DFT results

According to PW91, B1 NbC has an average DOS within approximately ±0.2 eV of the Fermi level of 0.363 states/eV per atom and a Fermi-surface average of v_F of 8.144 10⁵ m/s. At the BLYP level, wurtzite AlN in P6_3mc (+2% uniaxial strain parallel to [0001]) shows a mean atomic volume of 11.0 Å^3/atom. Experiment gives unstrained AlN (P63mc) a volume of 10.43 Å³/atom (diffraction). At the PBEsol level, Ga2B4N3P3 in Cm shows a formation energy from the elements of -0.32 eV atom⁻¹. At the WC level, antiperovskite CdCNi3 shows an average DOS within approximately ±0.2 eV of the Fermi level of 0.851 states/eV per atom. According to LDA, WS3 in Pm-3m has a mean atomic volume of 24.4 Å^3/atom. According to LDA, HfPt2NiSi4 in Pm has a computed band gap of 0.00 eV. According to PBEsol, 3C-SiC ((001) in-plane biaxial strain of +1.5%, no out-of-plane cell relaxation) has a computed direct gap E_g,dir of 4.392 eV. As measured, unstrained SiC (cubic, F-43m) has a smallest direct gap of 6.0 eV (300 K). According to r²SCAN, Sc4In3N7 in R-3m (R-3m order with 29% unlike pairs) (remark: doubtful: it includes the strain energy of another functional's geometry) has a formation energy from the elements of -1.23 eV atom⁻¹. According to MS2, a sheet of W2Mo2S5Se3 (uniaxial strain ε_yy = +2.4%, y in-plane and ⊥ shortest lattice vector) has a computed band gap of 1.46 eV. According to PBE, Ni4AgZn5 in P4/mmm (+0.75% uniaxial strain parallel to [110]) has an average DOS within approximately ±0.2 eV of the Fermi level of 0.355 states/eV per atom, an elastic strain energy of 0.205 meV atom⁻¹ and a longitudinal stress in uniaxial tension (+) or compression (−) of 0.699 GPa. According to HSE06@PBE, Sn2GeSiO8 in Cmm2 (-3.6% (010) biaxial strain) has a computed direct gap E_g,dir of 4.113 eV. At the HSE06@PBE level, CsLaNF in R3m (+3% uniaxial strain parallel to [11-20]) shows a computed direct gap E_g,dir of 2.379 eV. At the PBEsol level, Hf2Ti2VN5 in Imm2 shows a mean atomic volume of 10.1 Å^3/atom. At the PBE level, paraelectric hexagonal YMnO3 in P63/mmc shows a length of lattice vector a of 3.603 Å, a c lattice constant of 11.34 Å, a calculated density of 4.998 g cm⁻³, an average nearest-neighbor distance of 2.004 Å, a minimum first-shell distance around Mn of 1.884 Å and a first-shell Mn bond distance (max.) of 2.080 Å. As measured, YMnO3 (hexagonal, P63cm) has a density of 5.14 g/cm³ (single crystal). According to PET-OMAD-S (machine-learned potential), WMo5N6 in C2/m (+1% uniaxial strain parallel to [010]) has an elastic strain energy of 1.056 meV atom⁻¹ and a longitudinal stress in uniaxial tension (+) or compression (−) of 3.489 GPa. At the HSE06@PBE level, ZrGe2N4 in R3m shows a computed direct gap E_g,dir of 1.970 eV.